Computed values

We ran DFT-PBEsol on 2H delafossite AgAlO2 and found that its computed band gap E_g is 1.6 eV. In experiments on AgAlO2 (Pna21), the band gap is 2.83 eV.
We ran DFT-HSE06 on a sheet of TiMoTe4 and found that its computed band gap E_g is 0.0 eV.
We ran HSE06@PBE on SnSi3O8 in P2 and found that its computed band gap E_g is 5.8 eV.
When Al2PSb in R3m is calculated with DFT-HSE06, the computed band gap E_g is 1.1 eV.
When orthorhombic ordered HgSe0.5Te0.5 in Pmc21 is calculated with DFT-PBEsol, the computed band gap E_g is 0.0 eV.
When a (100) film of WGeSi (about 8 Å thick, with C for the outermost Ge) is calculated with DFT-PBE, the computed band gap E_g is 0.0 eV.
When trigonal Tl2TiF6 in P-3m1 is calculated with DFT-PBE, the computed band gap E_g is 3.8 eV.
We ran DFT (LDA) on monoclinic ordered SnS1.5Se0.5 in Cm and found that its computed band gap E_g is 0.9 eV.